First-principles data

compound & symmetry & case & functional & remark & result & lab value \\
\hline
Ta2NbN3 & Imm2, no. 44 & Imm2 order with 50% unlike pairs & r²SCAN & - & density of states within about 0.4 eV of the Fermi energy 0.058 states/eV per atom & - \\
Hf2Ge & I4/mcm, no. 140 & +2% biaxial strain in the (001) plane & GGA-PBE & doubtful & total energy per atom referenced to zero strain 12.44 meV/atom & - \\
Ni3Cu3InBi & Pm & - & DFT-LDA & - & density of states within about 0.2 eV of the Fermi energy 0.530 states/eV per atom & - \\
HfGeSi2O8 & Imm2, no. 44 & +2% biaxial strain in the (001) plane & GGA-PBEsol & - & d_max from Si to its first coordination shell 2.061 Å; strain along the (001) plane normal -1.094 % & - \\
ScGa2AlO6 & R3, no. 146 & +1.2% shear strain between [11-20] and [1-100] & MACE-MPA-0 (machine-learned potential) & - & total energy per atom referenced to zero strain 0.426 meV/atom; shear component of the stress tensor 1.126 GPa & - \\
cubic cesium silver antimony bromide & - & - & GGA-PBE & - & electron band mass 0.27 m0 & - \\
GaAl2N3 & Cm, no. 8 & - & GGA-PBE & - & electron band mass 0.26 m0 & - \\
Li2TaNbO6 & R3, no. 146 & - & AM05 & - & computed VBM–CBM gap 4.1 eV & - \\
L10 NiFe & - & +1.5% biaxial strain in the (100) plane & EAM (force field) & without LO-TO splitting & highest Γ-point phonon frequency 280 cm^-1 & - \\
tetragonal zirconia & - & +2% uniaxial strain along [110] & GGA-PBEsol & - & unit cell dimension a 3.614 Å; unit cell dimension c 5.163 Å; calculated density 6.070 g/cm^3; average nearest-neighbor distance ⟨d_NN⟩ 2.083 Å; shortest Zr nearest-neighbour distance 2.083 Å; d_max from Zr to its first coordination shell 2.083 Å & unstrained ZrO2 (tetragonal, P42/nmc): a = 5.11 Å (face-centred fluorite-type cell), density 6.1 g/cm³ \\
wurtzite aluminum arsenide & - & - & GW (G0W0 from PBEsol) & - & computed VBM–CBM gap 2.3 eV & AlAs (F-43m): band gap 2.16 eV (298 K) \\
GaAl2 & P-3m1, no. 164 & +2.4% biaxial strain in the (0001) plane, other dimensions held & GGA-PBEsol & - & average nearest-neighbor distance ⟨d_NN⟩ 2.879 Å & - \\
Ba2AsTaO6 & P4/mmm, no. 123 & - & GGA-PBEsol & - & ΔH_f -2.6 eV per atom & - \\
CuSbTe2 & R-3m & - & PW91 & - & density of states within about 0.2 eV of the Fermi energy 0.342 states/eV per atom & - \\
ilmenite nickel titanate & - & - & GGA-PBE & doubtful & directionally averaged hole effective mass (harmonic mean) 1.643 m0 & - \\
Zn6MnO8 & Fm-3m & - & r²SCAN & - & computed VBM–CBM gap 2.1 eV & - \\
Pt3PdSi4 & Pm, no. 6 & +2.4% biaxial strain in the (100) plane & GGA-PBEsol & - & d_max from Pd to its first coordination shell 2.962 Å; strain along the (100) plane normal -2.127 % & - \\
Cu2SeTe & P-6m2, no. 187 & +1.6% uniaxial strain along [0001], other dimensions held & DFT-LDA & without LO-TO splitting & highest Γ-point phonon frequency 185 cm^-1 & - \\
cupric oxide & P42/mmc, no. 131 & +3% biaxial strain in the (001) plane & DFT-LDA & - & density of states within about 0.2 eV of the Fermi energy 0.519 states/eV per atom; mean Fermi velocity ⟨v_F⟩ 3.198 10⁵ m/s; total energy per atom referenced to zero strain 12.25 meV/atom; mean in-plane stress σ_∥ (positive = tensile) 6.111 GPa & - \\
fluorite titanium dioxide & - & - & r²SCAN & doubtful: it includes the strain energy of another functional's geometry & ΔH_f -3.1 eV per atom & TiO2 (phase not stated): formation enthalpy -938.7 kJ/mol (298 K) \\
La2SSe2 & P-6m2, no. 187 & - & MACE-MPA-0 (machine-learned potential) & - & ΔH_f -1.8 eV per atom & - \\
HfZr2TiO8 & C222, no. 21 & -3% uniaxial strain along [100], other dimensions held & r²SCAN & - & total energy per atom referenced to zero strain 11.50 meV/atom; uniaxial stress (+ tensile, − compressive) -8.851 GPa & - \\
CrGeTe3 & - & sheet, +1.2% biaxial strain in its plane & GGA-PBEsol & - & conduction band minimum below the vacuum level 4.7 eV & - \\
BaGd & Pm-3m, no. 221 & +2% biaxial strain in the (001) plane, other dimensions held & GGA-PBE & - & mean Fermi velocity ⟨v_F⟩ 1.807 10⁵ m/s; largest atomic spin magnetic moment 7.083 μ_B & - \\
cobalt & Fm-3m, no. 225 & - & GGA-PBE & - & magnetic moment 1.7 μ_B/atom & net moment 1.75 μB/atom (extrapolated to 0 K, by extrapolation from cubic alloys) \\
BaNaSi4 & P2/m & - & PET-OMAD-S (machine-learned potential) & - & volume per atom 23 A^3/atom & - \\
YSc4InN6 & Cm & +3.6% shear strain between [010] and [001] & GGA-PBEsol & - & lowest zone-centre optic mode frequency (negative when imaginary) 115.7 cm^-1 & - \\
Ge2S3Te & R-3m, no. 166 & - & GGA-PBEsol & - & computed VBM–CBM gap 0.0 eV & - \\
ZrTi3Si4 & Pmmm, no. 47 & - & PET-MAD-S 1.6 (machine-learned potential) & without LO-TO splitting & highest Γ-point phonon frequency 386 cm^-1 & - \\
ScAlO3 & R3c & +3% biaxial strain in the (0001) plane, other dimensions held & GGA-PBE & - & average nearest-neighbor distance ⟨d_NN⟩ 1.970 Å; shortest Sc nearest-neighbour distance 2.128 Å; d_max from Sc to its first coordination shell 2.225 Å & - \\
ReSTe & P63mc, no. 186 & - & DFT-LDA & - & ΔH_f -0.1 eV per atom & - \\
Hf2SnGeO8 & Immm, no. 71 & at 10 GPa & GGA-PBEsol & - & volume per atom 11 A^3/atom & - \\